Computed values

Q: What does AM05 give for Ba1 In2 La1 Zn2 (P3̄m1, #164)?
A: The mean atomic volume is 27.7 A^3/atom.

Q: What does PET-OMat-S (machine-learned potential) give for ordered InAs₀.₂₅P₀.₇₅ (Pm3̄m, #221) (uniaxial [110] strain of +1%)?
A: The energy difference ΔE with respect to the unstrained lattice is 0.503 meV per atom and the uniaxial stress σ (positive in tension) is 0.719 GPa.

Q: What does v2-sregTM give for C4 Hf1 Nb1 V2 (P2/m, #10)?
A: The near-Fermi-level density of states (DOS, window half-width ≈ 0.2 eV) is 0.457 states/eV per atom.

Task: estimate the GGA-PBEsol result for Ag1 Au1 Cu2 (P4/mmm, #123).
Answer: single-crystal elastic constant C13 145.7 GPa, single-crystal elastic constant C33 168.2 GPa, single-crystal elastic constant C44 76.76 GPa, orientationally averaged unscreened plasma frequency 7.827 eV, Drude plasma frequency for light polarized in the basal plane 7.804 eV and ω_p ∥ c 7.875 eV

Q: What does r²SCAN give for TiAl3-type Pd3In (I4/mmm) (at 7.5 GPa)?
A: The computed energy band gap is 0.00 eV.

Task: estimate the GGA-PBEsol result for HgSbOSe (C2).
Answer: ΔH_f -0.59 eV/atom

Task: estimate the PET-OMat-S (machine-learned potential) result for Co4 Ge1 (I4/m, #87).
Answer: mean atomic volume 11.2 A^3/atom

Task: estimate the r²SCAN result for ordered Mg₀.₂₅Zn₀.₇₅S₀.₇₅Te₀.₂₅ (Pmn2₁, #31).
Answer: direction-averaged hole mass m_h (harmonic mean) 0.512 m_0

Task: estimate the r²SCAN result for BeZn4STe4 (I-4).
Answer: lowest ω_opt(Γ) (< 0 if imaginary) 69.96 cm⁻¹, one-third of the trace of the high-frequency dielectric tensor 7.248, orientationally averaged refractive index in the long-wavelength limit 2.692 and birefringence (n_e − n_o) 0.013

Task: estimate the LDA result for HfS₃ (hafnium trisulfide) (P2₁/m, #11).
Answer: computed energy band gap 0.78 eV
Experimentally, it has a band gap of 1.95 eV.

Task: estimate the TPSS result for BaP3 (C2/m) (+3% biaxial strain in the (100) plane).
Answer: computed energy band gap 0.61 eV

Task: estimate the TPSS result for VTe₂ (vanadium ditelluride) (P6̄m2, #187) (lattice parameters set to MoTe₂ values).
Answer: net spin moment 0.33 μB/atom